Simulation summary

* K4PtNiH4 (P4/mmm), -3% uniaxial strain along [110]: DFT-PBEsol (remark: doubtful: the gap is so narrow that the bands may be crossed or inverted) calculated smallest direct gap 0.076 eV
* zinc-blende AlAs (F-43m): HSE06@PBE calculated smallest direct gap 2.794 eV [experiment: smallest direct gap 3.02 eV (298 K, at zone centre)]
* orthorhombic cesium lead bromide (Pnma, no. 62), +2.4% biaxial strain in the (001) plane: DFT-PBEsol calculated smallest direct gap 2.828 eV
* SnSi7 (P-43m), +1% biaxial strain in the (001) plane: AM05 (remark: doubtful: the gap is so narrow that the bands may be crossed or inverted) calculated smallest direct gap 0.053 eV
* CuPt-type In0.5Ga0.5P: DFT-PBE calculated smallest direct gap 0.535 eV [experiment: band gap 1.85 eV (CuPt-ordered, 298 K, ordered alloy, smallest gap observed)]
* NiO (nickel oxide) (P4_2/mmc, no. 131), +1% uniaxial strain along [100]: DFT-HSE06 calculated smallest direct gap 2.288 eV [experiment: unstrained NiO (R-3m): band gap 4.0 eV (powder, O K-edge x-ray emission and absorption)]
* potassium zinc oxide K2Zn6O7 (P4_2/mnm, no. 136), -2.4% biaxial strain in the (001) plane, other dimensions held: HSE06@PBE calculated smallest direct gap 2.676 eV
* 14H-silicon carbide, -3.6% biaxial strain in the (0001) plane, other dimensions held: GFN1-xTB (tight binding) calculated smallest direct gap 2.818 eV [experiment: unstrained SiC (3C, F-43m): smallest direct gap 6.0 eV (298 K)]